Within PET-MAD-S 1.6 (machine-learned potential), YScN2 [No. 123] (+0.8% uniaxial strain along [110]) (remark: without LO-TO splitting) is found to have a top zone-centre optical mode of 516 1/cm.
In the lab, MgZnO2 (alloy, P63mc) shows a band gap of 4.5 eV (film). Within PBEsol, MgZnO2 [No. 141] (+0.5% uniaxial strain along [100]) is found to have a calculated minimum direct band gap of 3.077 eV.
Within PBEsol+D3(BJ), InGaAs2 [No. 156] (-3% biaxial strain in the (10-10) plane) is found to have a lowest optical phonon frequency at Γ (imaginary shown as negative) of 29.26 1/cm.
CaPbHf2O6 [Amm2] (at 10 GPa) was studied in PBEsol, where its cell volume per atom equals 12.6 Å^3/atom.
Within PBEsol, Ru2Ni [No. 194] is found to have a bulk modulus K of 299 GPa.
Measurements on Sb (rhombohedral beta-antimony, R-3m) at ambient pressure find a highest zone-centre phonon of 150.1 cm⁻¹ (Raman microscopy). Within PBE, rhombohedral Sb [No. 166] (at 2 GPa) (remark: without LO-TO splitting) is found to have a top zone-centre optical mode of 140 1/cm.
A two-dimensional structure of Pd2SeTe (on the lattice of Ni2SeTe) was studied in PBE (remark: doubtful), where its workfunction equals 4.98 eV.
GeSi7 [No. 35] (at 1.5 GPa) was studied in Tersoff (force field) (remark: without LO-TO splitting), where its top zone-centre optical mode equals 582 1/cm.
Within r²SCAN, Mg3CdZn4O8 [No. 6] (+2.4% biaxial strain in the (001) plane, other dimensions held) is found to have a total energy per atom referenced to zero strain of 12.21 meV per atom and an average in-plane stress (σ_xx + σ_yy)/2 (tensile > 0) of 6.486 GPa.
In experiments on unstrained In2O3 (cubic, Ia-3), the band gap is 2.8 eV (direct). Within PBEsol, Rh2O3(II)-type In2O3 (-3.6% uniaxial strain along [001]) is found to have a calculated minimum direct band gap of 0.958 eV.
GeSi4 [No. 166] (-0.75% uniaxial strain along [1-100]) was studied in GFN1-xTB (tight binding), where its total energy per atom referenced to zero strain equals 0.454 meV per atom and its σ_uniaxial (tensile > 0) equals -0.876 GPa.
SiSn [No. 164] was studied in RPBE, where its calculated E_g equals 0.00 eV.
GaAlSb2 [No. 156] (-1.5% biaxial strain in the (10-10) plane, other dimensions held) was studied in LDA, where its calculated minimum direct band gap equals 0.434 eV.
A two-dimensional structure of PbSe was studied in PBEsol, where its ionization energy equals 4.40 eV.
Within LDA, CdZn4S5 [No. 160] (-1% uniaxial strain along [0001]) is found to have a m_h* (harmonic average over directions) of 0.522 m_e.
ScInN2 [No. 123] was studied in r²SCAN, where its mass density equals 6.432 g/cc, its mean distance to the closest neighbouring atom equals 2.290 Å, its a-axis lattice constant equals 3.238 Å, its lattice constant c equals 4.623 Å and its average Sc-site bond length (6 nearest neighbors) equals 2.297 Å.